DFT results

We ran r²SCAN on wurtsalt N$_{2}$ZnZr (+3% (0001) biaxial strain) and found that its energy relative to the unstrained cell is 29.02 meV/atom and its mean in-plane stress, positive in tension is 12.12 GPa.

We ran r²SCAN on AlHfNi$_{6}$ [P4/mmm, no. 123] and found that its density is 9.848 g/cm³, its mean distance to the nearest neighbour is 2.498 Å, its lattice constant a is 3.648 Å, its lattice constant c is 7.065 Å and its mean distance from the Al site to its 12 nearest neighbours is 2.507 Å.

When GaH$_{4}$InNa$_{2}$ [Amm2, no. 38] ([001] axis strained uniaxially by +0.8%) is calculated with PBEsol, the theoretical smallest direct gap is 0.992 eV.

Experiment gives unstrained AlGeMn (P4/nmm) a band gap of 0 eV (metallic, no gap). When Cu2Sb-type AlGeMn (+2% (110) biaxial strain) is calculated with OFR2, the theoretical band gap is 0.0 eV.

We ran PBEsol on Ba$_{2}$CdO$_{3}$ [P$\bar{3}$m1, no. 164] and found that its mean electron mass is 0.34 electron masses.

We ran GFN1-xTB (tight binding) on MoS$_{8}$TiW$_{2}$ [P3m1, no. 156] (remark: doubtful: it relaxed to a cell whose proportions differ from the given one's by over 8%) and found that its volume is 17 Å³ per atom.

We ran HSE06 on F$_{8}$InPt$_{2}$ [C2/m, no. 12] (+3% (010) biaxial strain) and found that its density of states within about 0.4 eV of the Fermi level is 0.167 states/eV per atom.

We ran HISS on S$_{3}$SiTl [P$\bar{3}$1m, no. 162] (+1.5% biaxial strain in (0001), no Poisson relaxation) and found that its theoretical band gap is 1.1 eV.

We ran PBEsol on Au$_{2}$In$_{2}$Se$_{3}$Te [C2, no. 5] and found that its mean electron mass is 0.18 electron masses.

We ran LDA+U on GdHO [P4/nmm, no. 129] and found that its theoretical band gap is 0.9 eV.

When ScIr2Ga2 [I4/mmm] (on the lattice of LaIr2Ga2) is calculated with PBEsol+U+SOC, the theoretical band gap is 0.0 eV.

We ran HSE06 on AlRuTaTi [Pmmm, no. 47] and found that its theoretical band gap is 0.0 eV.

When PtTa [Pmma, no. 51] ([001] axis strained uniaxially by -1%) is calculated with EAM (force field) (remark: doubtful: it relaxed to a cell whose proportions differ from the given one's by over 8%), the energy relative to the unstrained cell is 0.707 meV/atom and the uniaxial stress, positive in tension is -1.362 GPa.

We ran PBEsol on Sn2CGe [R3m] and found that its density of states within about 0.2 eV of the Fermi level is 0.165 states/eV per atom, its shear modulus (Hill average) is 36.77 GPa, its Young's modulus (Hill average) is 94.42 GPa, its elastic constant C11 is 118.9 GPa, its elastic constant C12 is 44.17 GPa and its elastic constant C13 is 44.10 GPa.

When Sr2AuAs [R-3m] is calculated with MACE-MPA-0 (machine-learned potential), the bulk modulus is 31 GPa.

When CMg$_{2}$Rh$_{6}$ [Fm$\bar{3}$m, no. 225] is calculated with HSE12, the theoretical band gap is 0.0 eV.